Computed values

PBE+U gives Gd2OTe2 [P21/c] a largest spin moment on one atom of 6.880 μB.
MACE-MPA-0 (machine-learned potential) predicts that an isolated sheet of HfSeTe has a lowest optical phonon at the zone centre (negative if imaginary) of 98.93 cm⁻¹.
PBE gives GeSiO4 [Cmmm] (remark: without LO-TO splitting) a highest zone-center phonon frequency of 846 cm⁻¹.
PBE predicts that MgHfNb2 [Pmm2] (at 8 GPa) has a density of states within about 0.2 eV of the Fermi level of 1.021 states/eV per atom.
LAK predicts that GeSi3O8 [C2] has a calculated smallest direct gap of 5.396 eV.
MACE-MPA-0 (machine-learned potential) gives Fe2Co3Ni [P3m1] (remark: without LO-TO splitting) a highest zone-center phonon frequency of 239 cm⁻¹.
GFN1-xTB (tight binding) gives wurtzite AlP [P6_3mc] a volume of 22 Å³ per atom.
PBE gives TiVP4O14 [P1] a net magnetic moment of 0.1 μB per atom.
PBE gives V2N [R-3m] a density of states within about 0.2 eV of the Fermi level of 0.840 states/eV per atom and a mean Fermi velocity of 2.906 10⁵ m/s.
MACE-MPA-0 (machine-learned potential) predicts that InGaAl2O6 [R3] (-2% biaxial strain in the (10-10) plane) has an energy relative to the unstrained cell of 8.831 meV/atom and a mean in-plane stress, positive in tension of -7.216 GPa.
PBE predicts that Al2SnO5 [Cmcm] has a calculated band gap of 3.3 eV.
Experimentally, unstrained KTaO3 (Pm-3m) has a = 3.989 Å (single crystal). Experimentally, unstrained KTaO3 (cubic perovskite, Pm-3m) has a density of 7.012 g/cm³. PBE gives KTaO3 [Pm-3m] (under uniaxial strain of -4.5% in the [111] direction) a lattice constant a of 4.005 Å, a density of 6.947 g/cm³, a mean distance to the nearest neighbour of 2.157 Å, a shortest distance from O to its first shell of neighbours of 2.002 Å, a longest distance from O to its first shell of neighbours of 2.002 Å and a mean transverse strain of 1.304 %.
LDA gives Sr2ZrTiO6 [P4/mmm] a calculated band gap of 1.8 eV.
LAK gives ZrNiSi2 [P4/mmm] (lattice parameters set to TiNiSi2 values) a density of states within about 0.2 eV of the Fermi level of 0.387 states/eV per atom, a mean Fermi velocity of 5.355 10⁵ m/s and a largest spin moment on one atom of 0.000 μB.
PBE gives NaP2BiSe6 [P2_1] (-0.5% (001) biaxial strain) (remark: doubtful) a mean electron effective mass of 1.22 electron masses.
In experiments on TiSb (P63/mmc), the volume is 22.91 Å³/atom (diffraction). rSCAN gives NiAs-type TiSb [P6_3/mmc] a volume of 22 Å³ per atom.
PBE gives Hf2ZrV [Imm2] (-1% (001) biaxial strain) a longest distance from Hf to its first shell of neighbours of 3.453 Å and a strain normal to the (001) plane of 1.372 %.
PET-OMAD-S (machine-learned potential) predicts that W2ReO9 [Cmmm] has a bulk modulus of 182 GPa.
PET-OMat-S+D3(BJ) (machine-learned potential) gives NiPS3 [C2/m] (+2% (001) biaxial strain) an energy relative to the unstrained cell of 6.990 meV/atom and a mean in-plane stress, positive in tension of 3.114 GPa.
LDA predicts that ScSbSe2Te [R3m] has an elastic constant C13 of 19.41 GPa, an elastic constant C33 of 54.04 GPa, an elastic constant C44 of 19.87 GPa and a Poisson's ratio (Hill average) of 0.252.
HSEsol gives a sheet of Sn4S5Se3 (remark: doubtful) an electron affinity of 4.9 eV.
LDA+U predicts that CuZrWO6 [P4_2nm] has a mean electron effective mass of 2.43 electron masses.
PET-OMat-S (machine-learned potential) gives Li2Pb [Fd-3m] a formation energy of -0.2 eV per atom.
rSCAN gives an isolated sheet of C (uniaxially strained in-plane by +0.5%, normal to a shortest lattice vector) a work function of 4.3 eV.
optB88-vdW gives HfZr2TiO8 [Pmm2] (remark: doubtful: it includes the strain energy of another functional's geometry) a formation energy of -3.6 eV per atom.
Experimentally, unstrained BaTiO3 (tetragonal, P4mm) has a band gap of 3.2 eV. GW (G₀W₀@PBE) predicts that rhombohedral BaTiO3 (-0.8% (0001) biaxial strain) has a calculated band gap of 4.2 eV.
r2SCAN predicts that Sr3ZrMoO7 [I4mm] (lattice parameters set to Sr3TiMoO7 values) has a calculated band gap of 0.0 eV.
vdW-DF-cx predicts that YSc2GaN4 [C2/m] (under uniaxial strain of -1.2% in the [001] direction) has a calculated smallest direct gap of 0.352 eV.
PBE gives Cs2Na2PBr [P4mm] a shear modulus (Hill average) of 6.39 GPa, a Young's modulus (Hill average) of 16.36 GPa, an elastic constant C11 of 28.74 GPa, an elastic constant C12 of 2.23 GPa and an elastic constant C13 of 8.47 GPa.
WC gives AlGa3P4 [P-43m] (+1.2% (001) biaxial strain) a calculated band gap of 1.4 eV.
r2SCAN gives CuAlC2O6 [R-3] (remark: without LO-TO splitting) a highest zone-center phonon frequency of 1433 cm⁻¹.
MACE-MPA-0 (machine-learned potential) gives Ag4Bi3Sb [P-6m2] a bulk modulus of 52 GPa.